Computed values

DFT-HSE06 gives antifluorite dilithium oxide a calculated E<sub>g</sub> of 6.66 eV. Experimentally, Li2O (Fm-3m) has an optical gap of 6.6 eV (optical absorption).
r2SCAN0+SOC predicts that InGa<sub>5</sub>AlP<sub>7</sub> (space group R3m, rhombohedral) (cell parameters taken from InGa<sub>5</sub>AlAs<sub>7</sub>) has a calculated E<sub>g</sub> of 2.47 eV.
DFT-HSE06 gives Mo<sub>2</sub>RhPt (space group P4/mmm, tetragonal) a calculated E<sub>g</sub> of 0.00 eV.
DFT (LDA) predicts that ordered Sn<sub>0.2</sub>Si<sub>0.8</sub> (space group I-4m2, tetragonal) (remark: doubtful: the gap is so narrow that the bands may be crossed or inverted) has a calculated E<sub>g</sub> of 0.08 eV.
DFT-HSE06 gives SrSn<sub>4</sub>Se<sub>5</sub> (space group Immm, orthorhombic) a calculated E<sub>g</sub> of 0.48 eV.
WC predicts that LaPt<sub>2</sub>Ge<sub>2</sub> (space group I4/mmm, tetragonal) has a calculated E<sub>g</sub> of 0.00 eV. Measurements on LaPt2Ge2 (P21/c) find a band gap of 0 eV (a metal, no gap).
GW (G0W0 from r2SCAN) predicts that Ga<sub>6</sub>AlN<sub>7</sub> (space group I-4m2, tetragonal) has a calculated E<sub>g</sub> of 3.27 eV.
DFT-HSE06 gives Bi<sub>2</sub>GeO<sub>5</sub> (space group Cmc2<sub>1</sub>, orthorhombic) (under biaxial strain of +1.5% in the (100) plane) a calculated E<sub>g</sub> of 3.68 eV. In experiments on Bi2GeO5 (orthorhombic, Cmc21), the optical gap is 3.35 eV (powder, nanostructure, from absorption edge near 370 nm, nanosheet microflowers, UV-vis diffuse reflectance).
DFT (LDA) gives YGaO<sub>2</sub>S (space group P4mm, tetragonal) a calculated E<sub>g</sub> of 1.87 eV.
GW (G0W0 from r2SCAN) predicts that Be<sub>2</sub>SnSiAs<sub>4</sub> (space group I-4, tetragonal) (under biaxial strain of +0.8% in the (110) plane) has a calculated E<sub>g</sub> of 1.32 eV.
DD-RSH-CAM predicts that CsRb2YI6 (space group R3) has a calculated E<sub>g</sub> of 6.43 eV.
r2SCAN+D4 gives dimercury difluoride (HgF) (space group I4/mmm, tetragonal) (8 GPa) a calculated E<sub>g</sub> of 0.60 eV.